Calculated properties

When Ti<sub>3</sub>Ru<sub>5</sub> [#65] is calculated with BEEF-vdW, the density of states within about 0.2 eV of the Fermi level is 1.013 states/eV per atom.
When NbW2MoSe8 [P3m1] is calculated with optB86b-vdW, the density of states within about 0.4 eV of the Fermi level is 0.253 states/eV per atom.
When YRuZn<sub>4</sub> [#216] is calculated with HISS+SOC, the density of states within about 0.2 eV of the Fermi level is 0.269 states/eV per atom.
We ran r²SCAN+SOC on Ti<sub>2</sub>InTe<sub>4</sub> [#10] (remark: doubtful: it includes the strain energy of another functional's geometry) and found that its energy of formation is -0.68 eV/atom.
We ran r2SCAN meta-GGA on BaIn6Si2 [P4/mmm] (on the lattice of BaIn6Al2) and found that its density of states within about 0.2 eV of the Fermi level is 0.485 states/eV per atom.
We ran DFT (PBEsol) on manganese monotelluride [#136] (remark: not the ground state) and found that its net moment is 2.45 μB/atom.
When B1 hafnium(III) nitride is calculated with r²SCAN+SOC, the density of states within about 0.2 eV of the Fermi level is 0.287 states/eV per atom and the mean Fermi velocity is 11.11 10⁵ m/s.
In the lab, YCuO2 (phase not stated) shows an optical gap of 3.5 eV. When delafossite YCuO<sub>2</sub> [#166] is calculated with GW (G₀W₀@PBE), the calculated band gap is 3.81 eV.
When iridium(IV) fluoride [#43] ((100) biaxial strain, ε = +0.5%) is calculated with HSE06 hybrid DFT, the largest spin moment on one atom is 0.737 μB.
When Tl<sub>4</sub>MoS<sub>4</sub> [#215] is calculated with DFT-LDA, the volume is 25.2 Å³/atom.
We ran HSE06 hybrid DFT on Sc<sub>5</sub>CuSe<sub>6</sub>S<sub>2</sub> [#160] ((0001) biaxial strain, ε = -1%) and found that its calculated band gap is 1.95 eV.
When Co<sub>2</sub>AsO<sub>6</sub> [#162] is calculated with PET-OMat-S (machine-learned potential), the volume is 8.9 Å³/atom.
When CoNi<sub>3</sub>GeSi<sub>3</sub> [#6] is calculated with DFT (PBEsol), the density of states within about 0.2 eV of the Fermi level is 0.273 states/eV per atom.
When InAl<sub>2</sub>GaP<sub>3</sub>Sb [#46] is calculated with PBE0 (remark: doubtful: it includes the strain energy of another functional's geometry), the energy relative to the Pm order is -5.301 meV/atom.
When KInO<sub>2</sub> [#166] (constrained to the AgInO<sub>2</sub> lattice) is calculated with ωB97X, the calculated smallest direct gap is 7.420 eV.
In the lab, K2MnF4 (I4/mmm) shows an ordered moment of 4.54 μB (K2NiF4 type, single crystal, for Mn, 4.2 K, neutron scattering). When K2NiF4-type dipotassium manganese tetrafluoride is calculated with LDA+U, the largest spin moment on one atom is 4.663 μB.
We ran OFR2 on Pb<sub>3</sub>P<sub>4</sub> [#215] (remark: doubtful: the gap is so narrow that the bands may be crossed or inverted) and found that its calculated smallest direct gap is 0.214 eV.
We ran optPBE-vdW on Fe2ClI5 [Amm2] and found that its net moment is 1.00 μB/atom.
When LiH<sub>3</sub>O<sub>2</sub> [#12] (+1.5% biaxial strain in (001), no Poisson relaxation) is calculated with DFT-LDA, the calculated smallest direct gap is 4.923 eV.
We ran HSE06+D3 on indium(II) selenide [#12] ((100) biaxial strain, ε = -1.5%) and found that its longest distance from Se to its first shell of neighbours is 2.675 Å and its strain normal to the (100) plane is 0.270 %.
We ran DFT (PBEsol) on Cs<sub>2</sub>PdTe<sub>2</sub> [#71] and found that its volume is 37.1 Å³/atom.
When Pb<sub>2</sub>BeCd<sub>3</sub>Se<sub>6</sub> [#156] is calculated with r2SCAN meta-GGA, the volume is 29.8 Å³/atom.
We ran HSE06 hybrid DFT on Ca<sub>3</sub>CdS<sub>4</sub> [#47] and found that its volume is 22.5 Å³/atom.
When Pb<sub>3</sub>O<sub>2</sub>Br<sub>2</sub> [#12] is calculated with DFT (PBEsol) (remark: doubtful), the mean electron mass is 0.34 m_e.
When La<sub>4</sub>CoBi<sub>2</sub> [#11] is calculated with SevenNet-l3i5 (machine-learned potential) (remark: doubtful: it relaxed to a cell whose proportions differ from the given one's by over 8%), the lowest optical phonon at the zone centre (negative if imaginary) is 29.16 cm⁻¹.
Experimentally, Ta2VO6 (P42/mnm) has a volume of 11.05 Å³/atom (diffraction). We ran MACE-MPA-0 (machine-learned potential) on Ta2VO6 [P42/mnm] (remark: not the ground state) and found that its volume is 12.0 Å³/atom.
In experiments on unstrained NaLiZnS2 (alloy, P-3m1), the band gap is 3.41 eV (UV-Vis transmission). When NaLiZnS2 [P3m1] (+1.5% biaxial strain in the (0001) plane, other dimensions held) is calculated with HSE12, the calculated band gap is 3.26 eV.
We ran r2SCAN meta-GGA on MgIr2Sn2 [Pmmn] and found that its calculated band gap is 0.00 eV.
We ran r2SCAN meta-GGA on Y2Ag2Al3 [C2/m] and found that its density of states within about 0.2 eV of the Fermi level is 0.428 states/eV per atom.
We ran r2SCAN meta-GGA on SnGe3Pb6 [I-4m2] (-1.5% biaxial strain in the (001) plane) and found that its calculated band gap is 0.00 eV.
As measured, CaAu2Si2 (I4/mmm) has a = 4.32, c = 10.02 Å (ThCr2Si2 type, single crystal, X-ray diffraction). When CaAu<sub>2</sub>Si<sub>2</sub> [#139] is calculated with r2SCAN meta-GGA, the lattice constant a is 4.334 Å, the lattice constant c is 10.04 Å, the density is 8.631 g/cm³ and the mean distance to the nearest neighbour is 2.602 Å.
We ran MACE-MPA-0 (machine-learned potential) on VNi<sub>5</sub>Cu<sub>2</sub> [#139] ((001) biaxial strain, ε = -1.2%) and found that its energy relative to the unstrained cell is 2.818 meV/atom and its mean in-plane stress, positive in tension is -3.397 GPa.